Simulation summary

Within DFT-r2SCAN, GaAlB2N4 (R3m) (at 6 GPa) is found to have a theoretical band gap Eg of 3.21 eV.
cubic ZrO2 (Fm-3m, cubic) was studied in DFT-r2SCAN, where its theoretical band gap Eg equals 3.89 eV. Experiment gives ZrO2 (Fm-3m) a band gap of 5.7 eV (cubic).
ordered Cs0.5K0.5Br (R-3m, rhombohedral) was studied in DFT-PBEsol, where its theoretical band gap Eg equals 4.26 eV.
BaAu2GaGe (I-4m2, tetragonal) (-1.5% biaxial strain in the (110) plane) was studied in mBEEF, where its theoretical band gap Eg equals 0.00 eV.
Within HSEsol, VO (P4/nmm, tetragonal) (+1.5% shear strain between [100] and [001]) is found to have a theoretical band gap Eg of 0.00 eV.
Within DFT-PBEsol, NaCuS (P63/mmc, hexagonal) is found to have a theoretical band gap Eg of 0.32 eV.
MgBe4S2Se3 (Imm2, orthorhombic) was studied in rVV10, where its theoretical band gap Eg equals 2.51 eV.
Within MS1, Al2PSb (R3m) (-4.5% biaxial strain in the (10-10) plane, other dimensions held) is found to have a theoretical band gap Eg of 0.38 eV.
HfSnO4 (I41/amd, tetragonal) was studied in WC, where its theoretical band gap Eg equals 2.49 eV.
MgZn4SSe4 (R3m, rhombohedral) was studied in DD-PBE0, where its theoretical band gap Eg equals 2.68 eV.
MgTiRhIn (F-43m) was studied in DFT-r2SCAN, where its theoretical band gap Eg equals 0.63 eV.
ordered Rb0.5Na0.5H (Amm2, orthorhombic) was studied in RS-DDH, where its theoretical band gap Eg equals 4.56 eV.
RbCl2F (P4/mmm, tetragonal) was studied in DFT-r2SCAN, where its theoretical band gap Eg equals 2.73 eV.
zinc blende ZnTe (+0.8% uniaxial strain along [111]) was studied in DD-r2SCANH, where its theoretical band gap Eg equals 2.45 eV. Experiment gives unstrained ZnTe (sphalerite, F-43m) a band gap of 2.25 eV (at Γ).
Within DD-r2SCANH, Fr2Na3Cl5 (C2/m, monoclinic) is found to have a theoretical band gap Eg of 7.80 eV.
Within LDA (VWN), CaYAsS (R3m) is found to have a theoretical band gap Eg of 0.28 eV.
Within DFT-r2SCAN, Sn2Si (C2/m, monoclinic) is found to have a theoretical band gap Eg of 0.00 eV.
KCuH2 (C2/m, monoclinic) was studied in M06, where its theoretical band gap Eg equals 3.21 eV.
Within MS-PBEl, V5Pd (Cmmm, orthorhombic) (at 3 GPa) is found to have a theoretical band gap Eg of 0.00 eV.
K2MgCdAs2 (P-4m2, tetragonal) was studied in QSGW, where its theoretical band gap Eg equals 1.48 eV.
SrNbSbO6 (Cm, monoclinic) (on the lattice of BaNbSbO6) was studied in DFT-HSE06, where its theoretical band gap Eg equals 4.51 eV.
Cu2O (Pn-3m) (+2.25% uniaxial strain along [111], other dimensions held) was studied in HSE12s, where its theoretical band gap Eg equals 2.21 eV. Experiment gives unstrained Cu2O (cuprite, Pn-3m) a band gap of 2.17 eV.
Within OFR2, Ba2Ni3 (P-3m1, trigonal) is found to have a theoretical band gap Eg of 0.00 eV.
Within LAK, MgScCu4 (F-43m, cubic) is found to have a theoretical band gap Eg of 0.00 eV.
Ba2SrB2O6 (C2/m, monoclinic) was studied in TASK, where its theoretical band gap Eg equals 5.55 eV.
AlInSi2O7 (C2, monoclinic) was studied in DFT-PBEsol, where its theoretical band gap Eg equals 3.59 eV.
MoSi (Pm-3m, cubic) was studied in MS2, where its theoretical band gap Eg equals 0.00 eV.
Within DFT-HSE06, TlIrTe2 (P-3m1, trigonal) (on the lattice of KIrTe2) is found to have a theoretical band gap Eg of 0.00 eV.
AlSeCl7 (P1) (at 6 GPa) was studied in DFT (LDA), where its theoretical band gap Eg equals 2.67 eV.
Within DFT (LDA), Ti2NbSi2 (P4/mbm, tetragonal) is found to have a theoretical band gap Eg of 0.00 eV.
Within revPBE0, Na2La4Ta2S11O (P1, triclinic) is found to have a theoretical band gap Eg of 3.00 eV.
Within DFT-HSE06, Ta4ON (I-4m2, tetragonal) is found to have a theoretical band gap Eg of 0.00 eV.